DFT results

PBE predicts that β-Li2TiO3 [C2/c] (+1% biaxial strain in the (100) plane) has a calculated smallest direct gap of 3.255 eV.

GLLB-SC gives Al3AsP2 [P3m1] (-1% [0001] uniaxial strain) a calculated smallest direct gap of 3.578 eV.

PBE0@PBE predicts that CdMgO4Zn2 [P3m1] ((0001)-plane biaxial strain: +2.25%) has a calculated smallest direct gap of 2.177 eV.

HSE06@PBE gives 4H-SZn [P6_3mc] ((0001)-plane biaxial strain: +0.8%) a calculated smallest direct gap of 3.384 eV. Experimentally, unstrained SZn (4H, P63mc) has a band gap of 3.85 eV.

LDA gives CsO8P2Sb [P-3] (-0.8% [0001] uniaxial strain) a calculated smallest direct gap of 3.252 eV.

HSE06 predicts that BaF2 [Fm-3m] (lattice fixed to that of SrF2) has a calculated smallest direct gap of 9.584 eV. Experimentally, unstrained BaF2 (fluorite, Fm-3m) has a smallest direct gap of 11.0 eV (single crystal, Γ15-Γ1 interband transition, above exciton peak, reflection spectra).

HSE06@PBE predicts that BaZnC2O6 [R-3m] has a calculated smallest direct gap of 5.187 eV.

LAK predicts that CrS2Se2W [P3m1] (sheared by +2.25% between the [11-20] and [0001] axes) (remark: doubtful: the gap is so narrow that the bands may be crossed or inverted) has a calculated smallest direct gap of 0.535 eV.

PBEsol predicts that β-NOTa has a calculated smallest direct gap of 2.106 eV. Experiment gives it a smallest direct gap of 2.67 eV (powder, optical).

rev-vdW-DF2 predicts that Hf3S4Se2 [P-3m1] has a calculated smallest direct gap of 1.380 eV.

PBE0@PBE gives Al4SSeTe2 [P3m1] ((0001)-plane biaxial strain: +0.8%) a calculated smallest direct gap of 2.406 eV.

PBEsol gives In2GaAlO6 [P-6m2] (-0.5% biaxial strain in the (0001) plane) a calculated smallest direct gap of 2.146 eV.

HSE06 gives S3Sb2 [C2/m] a calculated smallest direct gap of 1.435 eV. Experiment gives S3Sb2 (Pnma) a smallest direct gap of 1.72 eV (single crystal, direct, optical absorption).

PBE predicts that Ge3Si7 [Imm2] has a calculated smallest direct gap of 0.424 eV.

PBEsol predicts that cubic LaAlO3 [Pm-3m] has a calculated smallest direct gap of 3.535 eV. Measurements on LaAlO3 (R-3c) find a band gap of 5.6 eV (single crystal, optical measurement).

PBE0@PBE gives MgSiO3 [C2/m] a calculated smallest direct gap of 7.329 eV. In the lab, MgSiO3 (enstatite, Pbca) shows a band gap of 8.8 eV (300 K, normal-incidence specular reflectance).

HSE06+D3(BJ) gives CdTe3Zn2 [P3m1] a calculated smallest direct gap of 1.611 eV.

GW (G0W0@PBE) gives BaSe [Fm-3m] (lattice fixed to that of BaS) a calculated smallest direct gap of 2.952 eV. Experiment gives unstrained BaSe (NaCl type, Fm-3m) a smallest direct gap of 3.66 eV (single crystal, 2 K, direct gap at X point).

HSEsol predicts that CdO2Zn [P3m1] has a calculated smallest direct gap of 1.382 eV.

GW (G0W0@LDA) gives KMgAs [P4/nmm] a calculated smallest direct gap of 1.861 eV.

LDA gives a two-dimensional structure of SSeSn a calculated smallest direct gap of 1.320 eV.

LDA gives rock-salt CsF [Fm-3m] a calculated smallest direct gap of 5.950 eV.

PBE+D2 gives α-Cl2Mg (under biaxial strain of +2.4% in the (0001) plane, other dimensions fixed) a calculated smallest direct gap of 5.289 eV. Experiment gives unstrained Cl2Mg (R-3m) a band gap of 9.2 eV.

LDA (VWN) gives a two-dimensional structure of O2Zr a calculated smallest direct gap of 4.865 eV.

PBE predicts that CdGeMgO6Sn [R3] has a calculated smallest direct gap of 1.745 eV.

HSE06@PBE predicts that Ga3In3O12W [R3] ((0001)-plane biaxial strain: -1%) has a calculated smallest direct gap of 3.652 eV.

PBE gives rhombohedral KNbO3 [R3m] (+1% [0001] uniaxial strain) a calculated smallest direct gap of 3.410 eV.

GW (G0W0@PBE) gives epsilon-FeSi [P2_13] ((111)-plane biaxial strain: -2%) a calculated smallest direct gap of 0.264 eV. As measured, unstrained FeSi (cubic FeSi (B20), P213) has a smallest direct gap of 0.07 eV (single crystal, 7 K, spectroscopic ellipsometry).

GW (G0W0@PBE) gives AlBN2 [P3m1] a calculated smallest direct gap of 6.654 eV.

HSE06@PBE predicts that Ga2AlN3 [Cm] has a calculated smallest direct gap of 3.662 eV. Measurements on Ga2AlN3 (alloy, P63mc) find a band gap of 4.09 eV (film, photoluminescence peak).

PBEsol gives MgO2Zn [Pmn2_1] a calculated smallest direct gap of 1.702 eV. Measurements on MgO2Zn (alloy, P63mc) find a band gap of 4.5 eV (film).

r2SCAN+rVV10 gives HfSe8Zr3 [P-3m1] a calculated smallest direct gap of 0.773 eV.